Calculated properties

* cubic perovskite BaO$_{3}$Ti: DFT-LDA (remark: doubtful: it includes the strain energy of another functional's geometry) energy relative to the P4mm phase -0.09 meV/atom
* GeHf$_{2}$O$_{6}$ in C2, monoclinic: GGA-PBEsol computed E$_{g}$ (direct) 4.463 eV
* CrP$_{8}$Ta in C2, monoclinic, +2% equibiaxial strain in (001), other strain components zero: GGA-PBEsol ⟨d$_{NN}$⟩ 2.266 Å, distance from phosphorus to the closest atom in its first coordination shell 2.222 Å, first-shell P bond distance (max.) 2.506 Å
* CoNi$_{4}$Si$_{10}$ in C2/m, monoclinic, +0.5% biaxial strain parallel to (001): GGA-PBEsol density of states within about 0.4 eV of the Fermi energy 0.222 states/eV per atom, strain energy 0.362 meV/atom, mean in-plane stress (negative in compression) 1.121 GPa
* ε-TiH2 in I4/mmm, -0.5% biaxial strain in the (110) plane: revPBE mean atomic volume 7.3 Å³ per atom; vs experiment: unstrained TiH2 (I4/mmm): volume = 7.25 Å³/atom (diffraction)
* Si$_{4}$TiV$_{2}$Zr in Pmmm, orthorhombic: r²SCAN computed energy band gap 0.00 eV
* C16 Zr2Ni in I4/mcm, -0.8% biaxial strain in the (001) plane: BLYP computed energy band gap 0.00 eV; vs experiment: unstrained Zr2Ni (I4/mcm): band gap = 0 eV (a metal, no gap)
* wurtzite CdTe in P63mc: GGA-PBEsol second-order elastic constant C$_{33}$ 72.28 GPa, second-order elastic constant C$_{44}$ 11.84 GPa, Poisson's ratio (Voigt–Reuss–Hill average) 0.349, polycrystalline longitudinal elastic wave velocity v$_{l}$ 3.214 km s⁻¹, transverse sound velocity v$_{t}$ of the polycrystalline aggregate 1.548 km s⁻¹, Θ$_{D}$ (elastic) 160.1 K; vs experiment: CdTe (cubic, F-43m): Debye temperature = 162 K (300 K); CdTe (zincblende, F-43m): Poisson's ratio = 0.41, longitudinal speed of sound = 3.4 km/s (300 K), transverse speed of sound = 1.7 km/s (300 K)
* Hf2S3Se, sheet: GGA-PBEsol CBM depth below vacuum 5.19 eV
* tetragonal BMo: GGA-PBEsol density of states within about 0.2 eV of the Fermi energy 0.329 states/eV per atom
* PtSi in P2$_{1}$3, cubic: PET-MAD-S 1.6 (machine-learned potential) mean atomic volume 14.9 Å³ per atom; vs experiment: PtSi (Pnma): volume = 14.79 Å³/atom (diffraction)
* ordered Cd$_{0.75}$Zn$_{0.25}$O in P$\bar{6}$m2, hexagonal: DFT-LDA E$_{form}$ -1.34 eV/atom
* ZrTiO4 in I-4m2: GW (G0W0 from PBE) computed E$_{g}$ (direct) 4.048 eV; vs experiment: ZrTiO4 (alloy, Pbcn): band gap = 3.65 eV (diffuse reflectance at room temperature)
* Ga5P3As2 in R3m: r2SCAN0+D4 computed E$_{g}$ (direct) 2.662 eV; vs experiment: GaP0.6As0.4 (alloy, F-43m): smallest direct gap = 2.16 eV (polycrystal, 1e+17 carriers per cm³, 300 K, electroreflectance)
* InB2AlP4 in Amm2: r²SCAN (remark: without LO-TO splitting) maximum zone-center phonon frequency (no LO-TO splitting) 664 cm⁻¹
* CdZnSe2 in P-4m2, +1% biaxial strain in the (001) plane: MACE-MPA-0 (machine-learned potential) mean atomic volume 27.0 Å³ per atom
* ordered Cd$_{0.75}$Zn$_{0.25}$Se in Cm, monoclinic, +1% biaxial strain parallel to (010): HSE06@PBE computed E$_{g}$ (direct) 1.468 eV
* B$_{6}$Lu in Pm$\bar{3}$m, cubic: GGA-PBE bulk modulus B$_{0}$ 172 GPa
* Hg4SSe3 in Cm: MACE-MPA-0 (machine-learned potential) min. optical phonon freq. at Γ (imag. as negative) 19.27 cm⁻¹
* ordered Mn$_{3}$P$_{0.5}$As$_{1.5}$ in Cmc2$_{1}$, orthorhombic: GGA-PBE maximum atom-resolved spin moment 2.970 μB
* Ca2Cr2O5 in Pbam: r²SCAN (remark: not the ground state; doubtful: the gap is so narrow that the bands may be crossed or inverted) computed energy band gap 0.09 eV
* Ge$_{2}$IN in Pmn2$_{1}$, orthorhombic: DFT-LDA E$_{form}$ -0.18 eV/atom
* Ruddlesden–Popper O$_{7}$Sr$_{3}$Ti$_{2}$ in I4/mmm, tetragonal, -2% biaxial strain parallel to (001): AM05 hole effective mass m$_{h}$* harmonically averaged over directions 1.354 m₀
* KNbO$_{3}$ in Amm2, orthorhombic, shear strain of +1.5% between the [100] and [010] directions: rSCAN strain energy 0.748 meV/atom, shear stress component 1.429 GPa